{"compound": "hexagonal NbGaP", "space_group": "P-62m", "method": "MACE-MPA-0 (machine-learned potential)", "minimum optical phonon frequency ω_min at the Γ point (imaginary modes negative) [cm-1]": 91.35}
{"compound": "face-centered cubic metallic silver", "method": "revPBE", "elastic constant C44 [GPa]": 37.04, "isotropic Poisson ratio (VRH)": 0.357, "longitudinal wave velocity of the polycrystalline aggregate [km/s]": 3.377, "shear sound speed (polycrystalline) [km/s]": 1.591, "Debye temperature (elastic) [K]": 201.8, "experiment": "C44 = 46.1 GPa (A1, single crystal, 298 K, adiabatic), Poisson's ratio = 0.367 (293 K, isotropic aggregate), longitudinal speed of sound = 3650 m/s (298 K), transverse speed of sound = 1.677 km/s (298 K), Debye temperature = 215 K (representative value)"}
{"compound": "In4Se3", "space_group": "Pnnm", "system": "+3.6% biaxial strain in the (001) plane", "method": "DFT (LDA)", "remark": "doubtful: the gap is so narrow that the bands may be crossed or inverted", "computed energy gap [eV]": 0.09, "experiment": "unstrained In4Se3 (orthorhombic, Pnnm): band gap = 0.64 eV (direct)"}
{"compound": "collinsite (Ca2MgH4P2O10)", "method": "PBE0@PBE", "computed E_g^dir [eV]": 8.433}
{"compound": "rhombohedral NbMoCo10", "space_group": "R-3", "method": "SevenNet-0 (machine-learned potential)", "mean atomic volume [Å³ per atom]": 11.7}
{"compound": "hexagonal WMoS4", "space_group": "P-6m2", "system": "+2% biaxial (0001) strain at constant perpendicular cell length", "method": "GFN1-xTB (tight binding)", "remark": "doubtful: it relaxed to a cell whose proportions differ from the given one's by over 8%", "strain energy [meV/atom]": 9.099, "⟨σ_∥⟩ (tension positive) [GPa]": 4.043}
{"compound": "trigonal SnBrI", "space_group": "P3m1", "method": "DFT (LDA)", "mean atomic volume [Å³ per atom]": 34.3}
{"compound": "orthorhombic VGeSi", "space_group": "Fdd2", "system": "+0.75% strain applied along the [100] axis", "method": "PET-OMat-S (machine-learned potential)", "mean atomic volume [Å³ per atom]": 13.9}
{"compound": "monoclinic zirconium(IV) molybdate (ZrMo2O8)", "space_group": "C2/c", "system": "(010)-plane biaxial strain: -1.5%", "method": "DFT-PBE", "directionally averaged hole effective mass (harmonic mean) [m_0]": 1.891, "strain energy [meV/atom]": 3.110, "⟨σ_∥⟩ (tension positive) [GPa]": -2.319}
{"compound": "rhombohedral In3AlO6", "space_group": "R3", "method": "PBEsol0", "computed E_g^dir [eV]": 4.114}
{"compound": "monoclinic In4Al2P3Sb3", "space_group": "Cm", "system": "+1.2% strain applied along the [100] axis", "method": "PET-OMat-S (machine-learned potential)", "mean atomic volume [Å³ per atom]": 29.1}
{"compound": "trigonal copper indium oxide (CuInO2)", "space_group": "P3m1", "method": "SevenNet-0 (machine-learned potential)", "mean atomic volume [Å³ per atom]": 14.2, "experiment": "CuInO2 (R-3m): volume = 13.60 Å³/atom (diffraction)"}
{"compound": "B1 lead monosulfide", "system": "(001)-plane biaxial strain: +0.5%", "method": "DFT (LDA)", "minimum optical phonon frequency ω_min at the Γ point (imaginary modes negative) [cm-1]": 44.93}
{"compound": "A15 Zr3Au", "system": "(110)-plane biaxial strain: -1%", "method": "DFT-PBE", "average DOS within approximately ±0.2 eV of the Fermi level [states/eV per atom]": 1.077, "strain energy [meV/atom]": 2.439, "⟨σ_∥⟩ (tension positive) [GPa]": -1.942}
{"compound": "hexagonal Si3C2Ge", "space_group": "P6_3mc", "method": "DFT-r2SCAN", "average DOS within approximately ±0.4 eV of the Fermi level [states/eV per atom]": 0.210}
{"compound": "rhombohedral InWO2", "space_group": "R-3m", "method": "DFT-PBE", "mean atomic volume [Å³ per atom]": 14.2}
{"compound": "hexagonal carborundum (SiC)", "space_group": "P-6m2", "method": "DFT-PBEsol", "ρ [g/cm³]": 3.722, "⟨d_NN⟩ [Å]": 2.080, "cell length a [Å]": 2.844, "length of lattice vector c [Å]": 2.554, "shortest Si nearest-neighbor distance [Å]": 2.080, "experiment": "SiC (2H wurtzite, P63mc): density = 3.2 g/cm³ (single crystal, X-ray density, X-ray diffraction)"}
{"compound": "cubic nickel monosilicide (NiSi)", "space_group": "F-43m", "system": "pressure: 12 GPa", "method": "DFT-PBEsol", "cell length a [Å]": 4.933, "ρ [g/cm³]": 4.800, "⟨d_NN⟩ [Å]": 2.136, "experiment": "NiSi (orthorhombic, Pnma) at ambient pressure: density = 5.92 g/cm³ (theoretical density)"}
{"compound": "hcp nickel", "space_group": "P6_3/mmc", "system": "-2.4% biaxial (11-20) strain at constant perpendicular cell length", "method": "ADP (force field)", "strain energy [meV/atom]": 14.48, "⟨σ_∥⟩ (tension positive) [GPa]": -9.225}
{"compound": "Na2CuCl3", "space_group": "P-3m1", "method": "PET-OMat-S (machine-learned potential)", "remark": "without LO-TO splitting", "highest-frequency Γ mode without LO–TO splitting [cm-1]": 241}
{"compound": "orthorhombic InGaP2", "space_group": "Pmn2_1", "system": "+1% strain applied along the [100] axis", "method": "MACE-MPA-0+D3(BJ) (machine-learned potential)", "strain energy [meV/atom]": 0.661, "σ_uniaxial (tensile > 0) [GPa]": 0.917}
{"compound": "MgPbO2", "space_group": "P4/nmm", "method": "DFT-PBEsol", "remark": "doubtful: it includes the strain energy of another functional's geometry", "E_form [eV/atom]": -1.70}
{"compound": "monoclinic HfNbIr2O8", "space_group": "C2/m", "method": "SevenNet-0 (machine-learned potential)", "Hill shear modulus [GPa]": 62.76, "Hill-averaged Young's modulus [GPa]": 170.9}
{"compound": "trigonal SnSi5C6", "space_group": "P3m1", "system": "(0001)-plane biaxial strain: -2.4%", "method": "GFN1-xTB (tight binding)", "directionally averaged hole effective mass (harmonic mean) [m_0]": 1.185, "strain energy [meV/atom]": 21.64, "⟨σ_∥⟩ (tension positive) [GPa]": -12.91}
{"compound": "B1 lanthanum monobismuthide", "system": "constrained to the LaSb lattice", "method": "MACE-MPA-0 (machine-learned potential)", "Hill shear modulus [GPa]": 30.57, "Hill-averaged Young's modulus [GPa]": 77.20, "elastic constant C11 [GPa]": 135.3, "elastic constant C12 [GPa]": 13.65, "elastic constant C44 [GPa]": 18.54, "isotropic Poisson ratio (VRH)": 0.263}
{"compound": "tetragonal Hf3ZrS8", "space_group": "P-42m", "method": "HSE06@PBE", "computed energy gap [eV]": 1.90}
{"compound": "monoclinic PtNi3Ge2Si2", "space_group": "Pm", "method": "PET-OMat-S (machine-learned potential)", "minimum optical phonon frequency ω_min at the Γ point (imaginary modes negative) [cm-1]": 93.21}
{"compound": "trigonal SnSi4C5", "space_group": "P3m1", "method": "DFT-PBE", "mean atomic volume [Å³ per atom]": 11.6}
{"compound": "trigonal Ge2SbGaTe5", "space_group": "P3m1", "method": "DFT-r2SCAN", "average DOS within approximately ±0.2 eV of the Fermi level [states/eV per atom]": 0.288}
{"compound": "AgInAsCl", "space_group": "I212121", "system": "-2% biaxial strain in the (001) plane", "method": "DFT-PBE", "longest Ag bond length in the first coordination shell [Å]": 2.535, "lattice strain Δd/d_0 of the (001) planes [%]": 2.155}
{"compound": "orthorhombic InAlPAs", "space_group": "Pmm2", "method": "PBEsol+D3(BJ)", "directionally averaged hole effective mass (harmonic mean) [m_0]": 0.179}
{"compound": "monoclinic Sn4S2TeSe", "space_group": "Pm", "method": "DFT-r2SCAN", "remark": "doubtful: it includes the strain energy of another functional's geometry", "E_form [eV/atom]": -0.39}